Within PBEsol, HfTiSiGe in #6 is found to have a density of states within about 0.2 eV of the Fermi level of 0.333 states/eV per atom.

Within PBEsol, the (010) surface of SnSiO4 in P21/c (9.1 Å film) is found to have a mean distance to the nearest neighbour of 1.791 Å, a distance between the film's outermost nuclei of 8.754 Å and a shortest distance between two atoms of 1.685 Å.

calcite-type ScBO3 in #167 was studied in LDA, where its volume equals 9.7 Å³ per atom. In experiments on ScBO3 (R-3c), the volume is 9.93 Å³/atom (diffraction).

ordered Sn0.2Si0.8C in #8 was studied in optB88-vdW, where its formation energy equals 0.02 eV per atom.

Within r2SCAN, Sc substituting for Hf in HfTiSi4 in P-1 (1 in 6) is found to have a density of states within about 0.4 eV of the Fermi level of 0.237 states/eV per atom.

Within revPBE, monoclinic ZrO2(001) surface (7.8 Å film) is found to have an ionization potential of 6.98 eV.

Within r2SCAN, Pb4SnSe5(100) surface in #139 (8.8 Å film) (remark: doubtful: it includes the strain energy of another functional's geometry) is found to have a surface energy of 0.30 J/m².

Within PBE, the neutral Al_{In} defect in In2GaAl2P5 in #8 (30-atom cell) is found to have a calculated widest gap near the Fermi level of 1.569 eV and a calculated gap between filled and empty levels of 1.569 eV.

Within rev-vdW-DF2, AlB2-type MoB2(11-20) surface (10.6 Å film) is found to have a density of states within about 0.2 eV of the Fermi level of 0.509 states/eV per atom.

Mg2CaCl6 in #12 was studied in HSE06, where its calculated smallest direct gap equals 6.545 eV.

Within WC, La2MnCoSi2 in #115 (remark: doubtful) is found to have a density of states within about 0.4 eV of the Fermi level of 0.843 states/eV per atom.

Within LDA, the neutral V_{Al} defect (next to 1 As and 3 P) in ordered AlAs0.5P0.5 in #156 (32-atom cell) is found to have a calculated widest gap near the Fermi level of 1.230 eV and a calculated gap between filled and empty levels of 0.000 eV.

The (11-20) surface of ferroelectric LiNbO3 in R3c (5.2 Å film) was studied in PBE, where its ionization potential equals 6.32 eV.

SrCaCd2 in Fm-3m was studied in MACE-MPA-0 (machine-learned potential), where its bulk modulus equals 26 GPa.

Within PBEsol, Zn3Cd2S4Se in #8 is found to have a formation energy of -0.70 eV per atom.

Within PBEsol, BaAg2S2(11-20) surface in #164 (8.6 Å film) is found to have a mean distance to the nearest neighbour of 2.612 Å, a distance between the film's outermost nuclei of 6.560 Å and a shortest distance between two atoms of 2.446 Å.